Simulation summary

BaRuAsO₆ (space group P312)
functional: HSE06
remark: not the ground state
theoretical E_gap: 1.60 eV

Pd5SiP (space group P4/mmm)
functional: PBEsol+DMFT
maximum dynamically screened moment of a d shell in the paramagnetic state: 0.017 μ_B
largest unscreened (instantaneous) d-shell local moment: 0.760 μ_B
quasiparticle mass enhancement factor m*/m_b: 1.033

Pb3Ge3Si2 (space group Pmm2)
functional: LAK
remark: doubtful: it includes the strain energy of another functional's geometry
heat of formation: 0.32 eV atom⁻¹

LiMgPtSn (space group F4̄3m)
functional: HISS
theoretical E_gap: 0.00 eV

La₃Sn₂Ga (space group P3̄m1)
functional: PBEsol
remark: without LO-TO splitting
highest phonon wavenumber at q = 0 (without LO–TO splitting): 138 cm^-1

ordered MnS₀.₅Te₀.₅ (space group Pmn2₁), under an applied pressure of 1.5 GPa
functional: PET-OMat-S (machine-learned potential)
min. optical phonon freq. at Γ (imag. as negative): 33.89 cm^-1

IrRhZnGa (space group F-43m)
functional: r2SCAN+SOC
heat of formation: -0.53 eV atom⁻¹

SrTeO₄ (strontium tellurate) (space group R3̄m)
functional: N12
heat of formation: -1.51 eV atom⁻¹

Ca₂C₃ (space group C2/m)
functional: PBEsol
harmonic average of the effective mass of holes over crystal directions: 0.826 m0
Hill-averaged shear modulus G_H: 43.33 GPa
VRH Young's modulus: 111.3 GPa
Poisson's ratio ν_H in the Hill approximation: 0.284
v_L (polycrystal): 7.274 km s⁻¹

La₄Ag₃Zn (space group P4/mmm), under an applied pressure of 8 GPa
functional: LDA
density of electronic states g(E) within roughly 0.2 eV on either side of the Fermi level: 1.006 states/eV per atom

Co₂AuCu (space group P4/mmm)
functional: PBEsol
compression modulus: 196 GPa

Si5C3 (space group I-42m)
functional: PBEsol
remark: doubtful: the gap is so narrow that the bands may be crossed or inverted
theoretical lowest direct bandgap: 0.051 eV

NaSi (sodium silicide) (space group P3m1)
functional: r2SCAN+D3(BJ)
heat of formation: 0.00 eV atom⁻¹

K2AcSbS4 (space group P2/m)
functional: PET-OMat-S (machine-learned potential)
compression modulus: 36 GPa

Ca₂SnO₄ (calcium orthostannate) (space group Pbam), biaxial ε_∥ = -3%, (001) plane
functional: HSE06
cell volume per atom: 12.5 Å³ per atom
measured: unstrained Ca2SnO4 (Pbam): volume 13.02 Å³/atom (diffraction)

FeIn (space group P6/mmm)
functional: HISS
min. optical phonon freq. at Γ (imag. as negative): 21.37 cm^-1

CaAu2In (space group P4/mmm)
functional: PBEsol
direction-averaged resistivity scaling figure of merit (ρ_0λ): 10.32 10⁻¹⁶ Ω m²
resistivity–mean free path product in the basal plane: 11.74 10⁻¹⁶ Ω m²
ρ_0 × λ (∥ c): 8.308 10⁻¹⁶ Ω m²
Poisson's ratio ν_H in the Hill approximation: 0.357
v_L (polycrystal): 3.127 km s⁻¹
transverse elastic wave velocity in the polycrystal: 1.476 km s⁻¹

PbGe₃ (space group I4̄2d)
functional: PBEsol
elastic tensor component C33: 79.13 GPa
elastic tensor component C44: 36.46 GPa
Poisson's ratio ν_H in the Hill approximation: 0.265
v_L (polycrystal): 3.715 km s⁻¹
transverse elastic wave velocity in the polycrystal: 2.102 km s⁻¹
Debye temperature Θ_D from the average sound velocity: 232.4 K

BaPbTe2 (space group R-3m)
functional: PBEsol
heat of formation: -1.05 eV atom⁻¹

Mo2WRuCN (space group C2)
functional: PET-OMat-S (machine-learned potential)
cell volume per atom: 12.2 Å³ per atom

ordered AlAs₀.₅Sb₀.₅ (space group R3m), uniaxially strained by +2% along [0001]
functional: MACE-MPA-0 (machine-learned potential)
energy difference ΔE with respect to the unstrained lattice: 2.971 meV per atom
uniaxial stress (tension positive): 1.794 GPa

2H-copper gallium oxide
functional: B1WC
theoretical lowest direct bandgap: 3.449 eV
measured: CuGaO2 (Pna21): band gap 1.47 eV (powder, diffuse reflectance absorption edge)

ordered Mg₀.₅Zn₀.₅Se₀.₇₅Te₀.₂₅ (space group Cm)
functional: PBEsol
min. optical phonon freq. at Γ (imag. as negative): -29.78 cm^-1

Rb5AuO2Te (space group P4/mmm), on the lattice of K5AuO2Te
functional: HSEsol
theoretical lowest direct bandgap: 2.414 eV

zircon-type gadolinium arsenate, shear strain of +2.25% between the [110] and [001] directions
functional: r2SCAN
net magnetic moment μ: 1.17 μB per atom

Zn₂InPN₄ (space group Pmn2₁)
functional: WC
theoretical E_gap: 1.59 eV

Na2AcScSe4 (space group P2/m)
functional: r2SCAN
ρ: 4.882 g/cm^3
mean distance to the closest neighbouring atom: 2.892 angstrom
cell parameter a: 7.353 angstrom
b-axis length: 4.224 angstrom
c-axis lattice parameter: 7.362 angstrom
∠(a, c) of the conventional cell: 109.4 deg

ordered Cd₀.₈Hg₀.₂S₀.₈Se₀.₂ (space group R3m)
functional: PBEsol
remark: without LO-TO splitting
highest phonon wavenumber at q = 0 (without LO–TO splitting): 290 cm^-1

Ta2Ru2PtCo3 (space group C2/m)
functional: HSE06
Debye temperature Θ_D from the average sound velocity: 472.2 K

ordered Mg₀.₂₅Cd₀.₇₅S₀.₅Se₀.₅ (space group Pm)
functional: r2SCAN
harmonic average of the effective mass of holes over crystal directions: 0.407 m0

ordered Cd₀.₂₅Zn₀.₇₅S₀.₇₅Se₀.₂₅ (space group R3m)
functional: SOGGA
m_e*: 0.14 m0

face-centered cubic iridium
functional: r2SCAN+D3(BJ)
cell volume per atom: 14.1 Å³ per atom
measured: volume 14.15 Å³/atom (diffraction)